DFT results

1. zinc blende ZnO, under uniaxial strain of -1% in the [001] direction: PBE+D3(BJ) total energy per atom referenced to zero strain 0.249 meV per atom, longitudinal stress in uniaxial tension (+) or compression (−) -0.658 GPa
2. NbFeSb (F-43m): GLLB-SC calculated VBM–CBM gap 1.27 eV [experiment: band gap = 0.41 eV (room-temperature FTIR reflectance)]